{"formula": "Ca2 O5 Pd3", "sg": "P42/nmc, tetragonal", "xc": "r²SCAN", "crystallographic density Dx [g cm⁻³]": 6.57, "E_compound − E_competing phases [meV/atom]": 73, "E_coh [eV per atom]": 4.72}
{"formula": "I6 In1 Sc1", "sg": "R3, rhombohedral", "xc": "HSE06", "computed direct gap Eg^dir [eV]": 2.54, "computed fundamental gap including spin–orbit effects [eV]": 2.12}
{"formula": "Sc6TiNb5O24", "sg": "P-1", "xc": "r²SCAN", "crystallographic density Dx [g cm⁻³]": 4.63, "E_compound − E_competing phases [meV/atom]": 37, "E_coh [eV per atom]": 6.90}
{"formula": "(001) Ba3 O9 Ru1 Sn2 surface", "sg": "P4/mmm, tetragonal", "xc": "r²SCAN", "remark": "on the SnO2 side of (001), O next to Sn, H to O", "r2SCAN energy of H2O fragments coadsorbed on neighboring sites [eV]": -1.10}
{"formula": "Cu1 Mo6 Te8", "sg": "P-1, triclinic", "xc": "r²SCAN", "magnetic moment per atom [μ_B/atom]": 0.0}
{"formula": "BN", "sg": "R3m", "case": "(10-11) surface", "xc": "r2SCAN+rVV10", "remark": "may be polar", "γ_surf [J/m^2]": 3.7}
{"formula": "delta-BiB3O6", "xc": "HSE06", "computed VBM–CBM gap [eV]": 5.4, "expt.": "BiB3O6 (C2): band gap 4.55 eV (single crystal)"}
{"formula": "Rb1 Te2 Zr3", "sg": "P4/nmm, tetragonal", "xc": "rev-vdW-DF2", "computed VBM–CBM gap [eV]": 0.0}